Calculated properties

PBEsol run on Ti4AlN3 MAX phase, indium substitutional on aluminum, In doping level: 25% finished: computed energy gap between occupied and unoccupied states = 0.000 eV
r²SCAN run on SnGeO4 (Cmmm), arsenic substitutional on oxygen (next to 2 Ge and 1 Sn), sublattice concentration 1/16 finished: computed energy gap between occupied and unoccupied states = 0.043 eV
HISS run on CsRbLi2Br4 (Amm2), sulfur substitutional on bromine (site 2 of 3), sublattice concentration 1/16 finished: computed energy gap between occupied and unoccupied states = 2.897 eV, total spin moment ms of the cell = 1 μ_B, largest local magnetic moment (spin contribution) = 0.677 μ_B
optPBE-vdW run on MoVTe4 (P-3m1), indium substitutional on vanadium, sublattice concentration 1/6 finished: computed energy gap between occupied and unoccupied states = 0.000 eV
r²SCAN run on In2Ga2AsSb3 (Pm), P substituting for Sb (site 3 of 3), 1 in 12 finished: computed energy gap between occupied and unoccupied states = 0.000 eV
PBEsol run on GaAl4NAs4 (Cm), beryllium substitutional on aluminum (site 1 of 4), Be doping level: 8.33% finished: computed energy gap between occupied and unoccupied states = 0.000 eV
BEEF-vdW run on Ga2Al3As2Sb3 (R3m), Sn substituting for Al (next to 3 As and 1 Sb), 1 in 12 finished: computed energy gap between occupied and unoccupied states = 0.000 eV
r²SCAN run on Al2NP (P3m1), oxygen substitutional on phosphorus (site 2 of 2), sublattice concentration 1/8 finished: computed energy gap between occupied and unoccupied states = 0.000 eV
r²SCAN run on In5GaP3As3 (Pm), magnesium substitutional on indium (site 2 of 5), sublattice concentration 1/10 finished: computed energy gap between occupied and unoccupied states = 0.000 eV
r²SCANh run on perovskite RbUO3 finished: computed energy gap between occupied and unoccupied states = 2.605 eV, largest local magnetic moment (spin contribution) = 0.892 μ_B; vs expt.: ordered moment = 0.2 μB (for U, roughly, at a low temperature, by neutron diffraction, on a powder)
M06-SX run on MgCu2SnTe4 (I-42m) finished: computed energy gap between occupied and unoccupied states = 1.152 eV
HSE06 run on CaSb (P63/mmc), neutral antisite calcium on the antimony sublattice, cell size N_atoms = 32 finished: computed energy gap between occupied and unoccupied states = 0.000 eV
PBEsol run on In3GaAsSb3 (R3m), silicon substitutional on indium (next to 3 As and 1 Sb), sublattice concentration 1/12 finished: computed energy gap between occupied and unoccupied states = 0.000 eV
r²SCAN run on CuSnAsS4 (Imma), neutral antisite copper on the tin sublattice, cell size N_atoms = 28 (remark: doubtful: the moment doesn't fit the electron count, so bands are partly filled on this k-mesh) finished: computed energy gap between occupied and unoccupied states = 0.000 eV
DD-RSH-CAM run on TlAlI4 (P21/c), tellurium substitutional on iodine (site 1 of 4), sublattice concentration 1/16 finished: computed energy gap between occupied and unoccupied states = 2.635 eV, total spin moment ms of the cell = 1 μ_B, largest local magnetic moment (spin contribution) = 0.581 μ_B
PBEsol run on LaAuAsH (P3m1), sulfur substitutional on arsenic, sublattice concentration 1/8 finished: computed energy gap between occupied and unoccupied states = 0.000 eV
r²SCAN run on In3Ga5Sb8 (P-4m2), Zn substituting for In (site 2 of 2), 1 in 6 finished: computed energy gap between occupied and unoccupied states = 0.000 eV
HSE06 run on Ga4Al3AsSb6 (P1), neutral Ga vacancy (site 3 of 4), 42-atom cell (remark: doubtful: a hybrid seldom loses a moment, so this one has probably kept a false state from its start) finished: computed energy gap between occupied and unoccupied states = 0.000 eV, total spin moment ms of the cell = 0.000 μ_B, largest local magnetic moment (spin contribution) = 0.006 μ_B
DSH run on Ba3NiGe2O8 (P-3m1), nitrogen substitutional on oxygen (5-fold site), sublattice concentration 1/16 finished: computed energy gap between occupied and unoccupied states = 2.735 eV, total spin moment ms of the cell = 5 μ_B, largest local magnetic moment (spin contribution) = 1.865 μ_B
PBEsol run on Al3B2As5 (R3m), neutral B vacancy (site 2 of 2), 70-atom cell finished: computed energy gap between occupied and unoccupied states = 0.000 eV
HSE06 run on Li6CuB4O10 (P1), neutral Li vacancy (site 2 of 6), 42-atom cell finished: computed energy gap between occupied and unoccupied states = 2.032 eV, total spin moment ms of the cell = 1 μ_B, largest local magnetic moment (spin contribution) = 0.746 μ_B
BEEF-vdW run on CdZnSn2As4 (I-4), aluminum substitutional on zinc, sublattice concentration 1/5 finished: computed energy gap between occupied and unoccupied states = 0.000 eV
PBEsol run on Na2CoSnO4 (P2/m) finished: computed energy gap between occupied and unoccupied states = 0.000 eV
r²SCAN+D3(BJ)+SOC run on TiSnSe4 (P-3m1) finished: computed energy gap between occupied and unoccupied states = 0.026 eV
HSE06 run on Sn3Ge3Si (Cm), As substituting for Sn (site 5 of 6), 1 in 18 finished: computed energy gap between occupied and unoccupied states = 0.000 eV
HSE06 run on In5AlP4Sb2 (Pmm2), neutral antisite indium on the phosphorus sublattice (site 1 of 3), cell size N_atoms = 24 finished: computed energy gap between occupied and unoccupied states = 0.000 eV, largest local magnetic moment (spin contribution) = 0.000 μ_B
HSE06 run on SnGe2C (P-6m2), neutral vacancy on the carbon sublattice, cell size N_atoms = 32 finished: computed energy gap between occupied and unoccupied states = 0.000 eV
LDA run on CdPbAs2 (I-42d), neutral vacancy on the arsenic sublattice, cell size N_atoms = 32 finished: computed energy gap between occupied and unoccupied states = 0.000 eV
DD-RSH-CAM run on Na3NbS2Se2 (Fmm2), Sb substituting for Se, 1 in 8 finished: computed energy gap between occupied and unoccupied states = 1.153 eV, total spin moment ms of the cell = 1 μ_B, largest local magnetic moment (spin contribution) = 0.351 μ_B
rVV10 run on SiSb4Te7 (P-3m1) finished: computed energy gap between occupied and unoccupied states = 0.137 eV
HSE06 run on CdZn3O4 (P21), As substituting for O (site 1 of 4), 1 in 16 finished: computed energy gap between occupied and unoccupied states = 0.787 eV, total spin moment ms of the cell = 1 μ_B, largest local magnetic moment (spin contribution) = 0.324 μ_B
HSE06 run on LiNbO3-type ZnTiO3 (R3c), germanium substitutional on zinc, sublattice concentration 1/8 finished: computed energy gap between occupied and unoccupied states = 2.352 eV